{"compound": "ordered Cd₀.₈Zn₀.₂Se₀.₄Te₀.₆", "space_group": "R3m, #160", "method": "HSE03", "theoretical band gap [eV]": 0.8}
{"compound": "ZnSnPAs", "space_group": "I212121", "method": "HSE06", "theoretical band gap [eV]": 1.1}
{"compound": "YAl₃C₃", "space_group": "P6₃/mmc, #194", "method": "HSE06", "theoretical band gap [eV]": 0.6}
{"compound": "InAuSn", "space_group": "F4̄3m, #216", "system": "with the lattice vectors of InNiSn", "method": "PBEsol", "theoretical band gap [eV]": 0.0}
{"compound": "Rb₂CdF₂Cl₂", "space_group": "I4/mmm, #139", "system": "at p = 3 GPa", "method": "PBEsol", "theoretical band gap [eV]": 3.9}
{"compound": "SnClI", "space_group": "Pnma, #62", "method": "HSE06", "theoretical band gap [eV]": 3.2}
{"compound": "SnNb₂O₆", "space_group": "C2/c, #15", "method": "DD-PBE0", "theoretical band gap [eV]": 2.7, "lab value": "optical gap 2.33 eV (roughly, with about 2.45 eV in most powders from a flux, at an unstated temperature, by diffuse reflectance)"}
{"compound": "ordered GeS₀.₅Se₀.₅Te", "space_group": "Imm2, #44", "method": "N12", "theoretical band gap [eV]": 0.0}
{"compound": "Si2S3O", "space_group": "C2", "method": "B1WC", "theoretical band gap [eV]": 4.5}
{"compound": "8H-SiC", "space_group": "P63mc", "system": "+3% uniaxial strain along [1-100], other dimensions held", "method": "HSE06", "theoretical band gap [eV]": 2.5, "lab value": "unstrained SiC (8H, P63mc): band gap 2.86 eV (indirect, exciton gap)"}
{"compound": "YBiCu₂O₄", "space_group": "P3̄m1, #164", "system": "m/n superlattice, m = 1, n = 1", "method": "HSE06", "theoretical band gap [eV]": 2.2}
{"compound": "Ca₂PbBr₆", "space_group": "C2/m, #12", "system": "biaxially strained by +1.2% in the (001) plane", "method": "r2SCAN+rVV10", "theoretical band gap [eV]": 3.8}
{"compound": "Hg2SnSiBi4", "space_group": "I-4", "method": "PBEsol", "theoretical band gap [eV]": 0.0}
{"compound": "α-PbO2-type SnO₂", "space_group": "Pbcn, #60", "method": "LAK", "theoretical band gap [eV]": 2.2, "lab value": "SnO2 (Pbcn): band gap 3.74 eV (film, optical transmission)"}
{"compound": "Mg3ZnSe4", "space_group": "Amm2", "method": "DD-r2SCANH", "theoretical band gap [eV]": 4.0}
{"compound": "BaCa₄Cd", "space_group": "P4/mmm, #123", "method": "HSE06", "theoretical band gap [eV]": 0.0}
{"compound": "ScAuAg", "space_group": "I4mm", "system": "-2% uniaxial strain along [110]", "method": "LDA", "theoretical band gap [eV]": 0.0}
{"compound": "NaLi₂PBr₆", "space_group": "R3̄, #148", "method": "HSE06", "theoretical band gap [eV]": 3.6}
{"compound": "Zn2Cd4SeTe5", "space_group": "P3m1", "system": "+1.5% biaxial strain in the (0001) plane", "method": "BEEF-vdW", "theoretical band gap [eV]": 0.4}
{"compound": "K₂RbErI₆", "space_group": "R3, #146", "method": "r2SCAN0", "theoretical band gap [eV]": 5.6}
{"compound": "Ru₂Mo₃N₅", "space_group": "P6̄m2, #187", "method": "HSE06", "theoretical band gap [eV]": 0.0}
{"compound": "MgPbZnSe3", "space_group": "P3m1", "system": "on the lattice of MgHgZnSe3", "method": "WC", "theoretical band gap [eV]": 1.0}
{"compound": "LiZn₂GaS₄", "space_group": "I4̄2m, #121", "method": "r²SCAN", "theoretical band gap [eV]": 3.1}
{"compound": "Ti₂ZnGa", "space_group": "I4/mmm, #139", "method": "LAK", "theoretical band gap [eV]": 0.0}